DFT results

| compound | space group | system | functional | remark | result | experimental value |
|---|---|---|---|---|---|---|
| zinc-blende indium phosphide | F-43m | +2% biaxial strain parallel to (001), zero out-of-plane strain | LDA | without LO-TO splitting | highest optical phonon frequency at Γ 292 cm-1 | unstrained InP (zincblende, F-43m): highest zone-centre phonon 308.2 cm⁻¹ (4.2 K, quoted from earlier work) |
| potassium hexabromoosmate | Fm-3m | +1% uniaxial strain parallel to [001] | PBEsol | - | V/N 30 Å^3/atom | unstrained K2OsBr6 (Fm-3m): volume 30.35 Å³/atom (diffraction) |
| Al | Im-3m | - | RPBE | - | DOS at the Fermi level 0.410 states/eV per atom; mean Fermi velocity ⟨vF⟩ 16.52 10⁵ m/s | - |
| lead iron tantalate | P4/mmm | - | PBEsol | not the ground state | DOS within ~0.2 eV of EF 0.303 states/eV per atom; degree of spin polarisation around EF -45.56 %; maximum local spin moment 3.246 Bohr magnetons | Pb2FeTaO6 (alloy, R3m): ordered moment 3.08 μB (for Fe, 10 K, neutron powder diffraction) |
| Na2PdH4 | I4/mmm | - | LDA | doubtful: it includes the strain energy of another functional's geometry | formation enthalpy -0.4 eV/atom | - |
| InB3N3As | Pmm2 | - | PBE+D3(BJ) | - | V/N 19 Å^3/atom | - |
| CsCl-type nickel monoaluminide | - | +0.8% (110) biaxial strain | PBEsol | - | V/N 12 Å^3/atom | unstrained NiAl (Pm-3m): volume 11.96 Å³/atom (diffraction) |
| Hf3Zr3C2N2 | Pm | -0.8% (010) biaxial strain | LDA | - | lattice parameter along the a axis 5.573 Å; cell parameter along the b axis 3.245 Å; c lattice constant 7.928 Å; mass density 10.29 g/cc; average nearest-neighbour interatomic distance 2.219 Å; minimum first-shell distance around N 2.183 Å | - |